Simulation summary

formula & space group & system & functional & remark & result & measured \\
\hline
ScTiTaO6 & P42nm & on the lattice of AlTiTaO6 & LAK & - & m$_h$* (harmonic average over directions) 2.031 m₀ & - \\
PdAu$_2$In$_3$ & #160 & +1.5% (0001) biaxial strain & GGA-PBE & - & a 4.675 Å; lattice parameter c 22.18 Å; crystal density 10.03 g/cm³; average nearest-neighbor distance 2.767 Å; min. In–1NN distance 2.719 Å; longest In–neighbour distance in the first coordination sphere 3.524 Å & - \\
ZnSnBr$_6$ & - & 2D sheet & HSE06@PBE & - & calculated min. direct gap 3.244 eV & - \\
In$_6$PAs$_4$Sb & #156 & -1.2% strain applied along the [0001] axis & GGA-PBE & - & average lateral strain 0.272 % & - \\
B$_6$N$_5$P & #146 & -3.6% (0001) biaxial strain & GGA-PBEsol & without LO-TO splitting & maximum zone-center phonon frequency (no LO-TO splitting) 1172 cm⁻¹ & - \\
CaCH$_2$O$_3$Cl & #12 & - & GGA-PBEsol & doubtful & average electron effective mass 3.60 m₀ & - \\
MnI$_2$O$_6$ & #4 & - & r²SCAN & - & highest spin magnetic moment among all atomic sites 4.530 μ_B & ordered moment = 4.26 μB (for Mn, 1.6 K, neutron powder diffraction) \\
EuPtCd & #62 & - & PBE+U & - & a 7.546 Å; unit cell dimension b 4.419 Å; lattice parameter c 8.762 Å & a = 7.413 Å (Guinier powder X-ray diffraction, on the paper's own axes) \\
FeCo$_2$Ni & #187 & - & GGA-PBEsol & - & a 2.456 Å; lattice parameter c 8.102 Å; crystal density 9.117 g/cm³; average nearest-neighbor distance 2.448 Å & - \\
TaCr$_7$Co$_4$As$_{12}$ & #6 & - & GGA-PBE & - & formation energy -0.21 eV per atom & - \\
MoReTe$_4$ & #187 & - & LDA & - & net spin moment 0.00 μ_B/atom & - \\
spinel ZnNi$_2$O$_4$ & - & - & LDA & - & net spin moment 0.28 μ_B/atom & - \\
PbSrTi2O6 & P4mm & -1.5% uniaxial strain along [110] & rVV10 & - & elastic strain energy 2.147 meV per atom; σ$_{uniaxial}$ (tensile > 0) -3.564 GPa & - \\
Fe$_4$SeTe$_3$ & #99 & -4.5% strain applied along the [100] axis & LDA & - & net spin moment 1.12 μ_B/atom & - \\
LaAlO3 & Imma & -3% biaxial strain in the (001) plane & PBE+D3 & - & average electron effective mass 0.67 m₀ & - \\
Au2CuSn & P21/m & - & GGA-PBEsol & - & formation energy -0.08 eV per atom & - \\